DFT results

Calculations on CaLu2ZrS6 [C2/m, no. 12] with r2SCAN meta-GGA yield a calculated band gap of 1.9 eV.
With an optimally tuned hybrid with spin-orbit coupling, we obtain for Ca3BiI3 [P21/m] a calculated band gap of 2.0 eV.
Calculations on Na3LiO2 [P-1, no. 2] with r2SCAN meta-GGA yield a calculated band gap of 2.6 eV.
In the lab, AgAlS2 (I-42d) shows a band gap of 3.19 eV (the energy of the direct band-edge exciton, at 300 K, by thermoreflectance spectroscopy, on a single crystal). With HSE06 hybrid DFT, we obtain for AgAlS2 [Pna21] a calculated band gap of 3.3 eV.
With r2SCAN meta-GGA, we obtain for NaSr4GdYAl(BO3)6 [P1, no. 1] a calculated band gap of 4.2 eV.
With r2SCAN meta-GGA, we obtain for AgUO2(BO3) [Pbcm] a calculated band gap of 1.4 eV.
With HSE06 hybrid DFT, we obtain for SrSn3Nb8O24 [P1] a calculated band gap of 2.8 eV.
Calculations on Ca3Cd2O5 [C2/m, no. 12] with QSGW yield a calculated band gap of 5.4 eV.
Calculations on KSc(CO3)2 [I-42d] with HSE06 hybrid DFT yield a calculated band gap of 6.7 eV.
Experiment gives CuBS2 (I-42d) an optical gap of 3.61 eV (at an unstated temperature, by diffuse reflectance, on a powder). Calculations on CuBS2 [P2_1, no. 4] with HSE06 hybrid DFT yield a calculated band gap of 2.9 eV.
With HSE06 hybrid DFT, we obtain for Bi11CuTa3ReO28 [P1] a calculated band gap of 2.1 eV.
Calculations on Zr2TaSn2C2 [R-3m] with r2SCAN meta-GGA yield a calculated band gap of 0.0 eV.
With HSE06 hybrid DFT, we obtain for Cs3LiCu2MgTe4 [C2/m, no. 12] a calculated band gap of 1.9 eV.
With G0W0 with spin-orbit coupling, we obtain for Li11Mg2Ga5Al6O24 [C2/m] a calculated band gap of 8.1 eV.
Calculations on TlCaPb2SnV3O12 [P-1, no. 2] with HSE06 hybrid DFT yield a calculated band gap of 3.2 eV.
Calculations on PbGeO4 [Pbcn] with HSE06 hybrid DFT yield a calculated band gap of 1.2 eV.
Calculations on Tl8Ge5O14 [R-3c, no. 167] with HSE06 hybrid DFT yield a calculated band gap of 3.0 eV.
Calculations on CuGaTeS [Cc, no. 9] with r2SCAN meta-GGA yield a calculated band gap of 0.9 eV.
With HSE06 hybrid DFT, we obtain for BaAlON [Cmce, no. 64] a calculated band gap of 3.1 eV.
Calculations on Li5ScS4 [Pmmn, no. 59] (start: r²SCAN) with GW (G₀W₀@r²SCAN) yield a calculated band gap of 5.4 eV.
Calculations on CdIn4Sb4S [R3m, no. 160] with HSE06 hybrid DFT yield a calculated band gap of 0.3 eV.
With r2SCAN meta-GGA, we obtain for PdGeSb [P2_1/c, no. 14] a calculated band gap of 0.0 eV.
With HSE06 hybrid DFT, we obtain for Sr2Ir3O8 [C2/m] a calculated band gap of 1.4 eV.
Calculations on M'-LuTaO4 [P2/c] with HSE06 hybrid DFT yield a calculated band gap of 5.8 eV.
Calculations on Bi12Ga11BO48 [Cmm2, no. 35] (NSP calculation) with HSE06 hybrid DFT yield a calculated band gap of 0.9 eV.
Calculations on Zr4Si5Se [Cmcm, no. 63] with r2SCAN meta-GGA yield a calculated band gap of 0.0 eV.
Calculations on CsY3Ru8Ge4Si2As2 [P4/mmm] with r2SCAN meta-GGA yield a calculated band gap of 0.0 eV.
With r²SCAN+rVV10, we obtain for Ba2BeSiO2N2 [C2] a calculated band gap of 3.3 eV.
With HSE06 hybrid DFT, we obtain for LiLa7Ni8O16(O2)8 [P1] a calculated band gap of 1.6 eV.
Calculations on BiHfTaO6 [Pna21] with HSE06 hybrid DFT yield a calculated band gap of 4.8 eV.
With HSE06 hybrid DFT, we obtain for CsInF3 [Fm-3m, no. 225] a calculated band gap of 3.9 eV.
Calculations on HfCoP [Pnma, no. 62] with r2SCAN meta-GGA yield a calculated band gap of 0.0 eV.